- ferric oxide (Fe2O3) [C2/m, monoclinic], double counting: following, bands: pbesol, kelvin: 600: PBEsol+DMFT at 600 K, paramagnetic DMFT band gap in the paramagnetic phase 3.8 eV, largest dynamically screened local magnetic moment along a single axis in the paramagnetic phase (DMFT) 4.72 Bohr magnetons, maximum instantaneous local moment along a single axis (DMFT) 4.75 Bohr magnetons [observed: Fe2O3 (α, R-3c): band gap = 2.2 eV (pure)]
- AsP [P213]: DFT-HSE06 computed minimum vertical gap between the valence and conduction bands 1.76 eV [observed: P0.5As0.5 (alloy, Cmce): band gap = 0.26 eV (absorption edge from polarised infrared reflection)]
- Ti2GeO5 [P2_1/c, monoclinic]: r2SCAN+U average volume per atom 12.9 Å^3/atom
- ZnGa2SiO6 [Imma, orthorhombic]: DFT-r2SCAN average volume per atom 10.0 Å^3/atom
- Na2MnNb2O5 [R3m]: r2SCAN+U crystal density 5.43 g cm⁻³, E_hull (compound itself excluded from the hull) 48 meV per atom
- HfTiMnNiSi2 [P31m], (10-11) surface: r2SCAN+rVV10 surface formation energy 2.34 J m⁻²
- AlTi3N5 [Cmcm, orthorhombic]: DFT-r2SCAN average volume per atom 9.4 Å^3/atom
- iron oxychloride (FeOCl) [Pmmn, orthorhombic]: r2SCAN+U crystal density 3.46 g cm⁻³, E_hull (compound itself excluded from the hull) -7 meV per atom [observed: density = 3.606 g/cm³ (single crystal, X-ray density)]
- SrScCoRuAg [P2_1/m, monoclinic]: DFT-r2SCAN (remark: the magnetic order is undecided) largest atomic magnetic moment 1.76 Bohr magnetons, saturation magnetic polarisation Js 0.16 T, modulus of the electron spin polarization P(EF) 22 %, ferromagnetic stabilization energy relative to the lowest competing magnetic order 0.0 meV per magnetic atom
- MgScNH2 [P3m1, trigonal]: DFT-r2SCAN shear modulus 77 GPa, Young's modulus 189 GPa
- Mn4Rh2PdPt [I4/mmm, tetragonal]: DFT-r2SCAN crystal density 10.59 g cm⁻³, cohesive energy (E_coh) 4.73 eV/atom, N(EF) 0.777 per eV per atom
- Sr3O2 [P-3m1, trigonal]: DFT-r2SCAN crystal density 4.25 g cm⁻³, E_hull (compound itself excluded from the hull) 135 meV per atom, cohesive energy (E_coh) 4.46 eV/atom, N(EF) 0.43 per eV per atom
- GaNbO2 [P2_1, monoclinic]: DFT-r2SCAN heat of formation -2.01 eV/atom
- molybdenum triselenide (MoSe3) [P2_1, monoclinic]: r2SCAN+rVV10 total magnetic moment per atom 0.00 Bohr magnetons per atom
- PdGe2 [Pnnm, orthorhombic]: DFT-r2SCAN average volume per atom 17.6 Å^3/atom
- Ge2RuO6 [P-31m, trigonal]: DFT-r2SCAN (remark: the magnetic order is undecided) largest atomic magnetic moment 1.12 Bohr magnetons, saturation magnetic polarisation Js 0.00 T, modulus of the electron spin polarization P(EF) 0.00 %
- Al2SnO4 [P2_1/c, monoclinic], spin polarization neglected: r2SCAN+rVV10 computed bandgap energy 2.72 eV
- Cu2Au4O3 [P-3m1]: DFT-r2SCAN heat of formation -0.35 eV/atom
- iron monosilicide (FeSi) [P2_1/c, monoclinic], (104) surface plane: DFT-r2SCAN workfunction 4.64 eV
- Ta3Ir3Bi2 [P-1, triclinic]: r2SCAN+rVV10 crystal density 15.50 g cm⁻³, E_hull (compound itself excluded from the hull) 65 meV per atom, cohesive energy (E_coh) 7.03 eV/atom, N(EF) 0.60 per eV per atom
- Cr2ZnC [P6_3/mmc, hexagonal]: DFT-r2SCAN computed bandgap energy 0.00 eV
- Hf6MnCo9Si2 [P-3m1, trigonal]: DFT-r2SCAN crystal density 11.62 g cm⁻³, cohesive energy (E_coh) 5.61 eV/atom, N(EF) 0.58 per eV per atom
- PtCdIn2 [Cmcm, orthorhombic], (041) surface plane: DFT-r2SCAN workfunction 3.99 eV
- TcMn4Os5 [P4/mmm]: DFT-r2SCAN largest atomic magnetic moment 3.20 Bohr magnetons, saturation magnetic polarisation Js 0.00 T, modulus of the electron spin polarization P(EF) 0.00 %, ferromagnetic stabilization energy relative to the lowest competing magnetic order -123 meV per magnetic atom
- CdGaTe2I [Cm, monoclinic]: DD-RSH-CAM with spin-orbit coupling computed minimum direct energy gap less the fundamental gap with the dielectric-dependent range-separated hybrid DD-RSH-CAM 0.02 eV
- Mg2HgCdTe4 [Pmn2_1, orthorhombic]: r2SCAN+rVV10 heat of formation -0.67 eV/atom
- Ta3N4 [I-4m2, tetragonal]: DFT-r2SCAN heat of formation -1.26 eV/atom
- barium monoferrite (BaFe2S4) [I4/m]: DFT-HSE06 computed bandgap energy 2.36 eV
- VMoO3 [R3c, rhombohedral]: r2SCAN+U average volume per atom 11.1 Å^3/atom
- NaGaAl2As2Se2 [P-4m2]: DFT-r2SCAN total magnetic moment per atom 0.00 Bohr magnetons per atom
- LaGa2P3 [P3m1, trigonal], spin polarization neglected: r2SCAN+rVV10 crystal density 4.55 g cm⁻³, cohesive energy (E_coh) 4.33 eV/atom, N(EF) 0.161 per eV per atom
- Th14Hf7TiO44 [P1, triclinic]: DFT-r2SCAN total magnetic moment per atom 0.00 Bohr magnetons per atom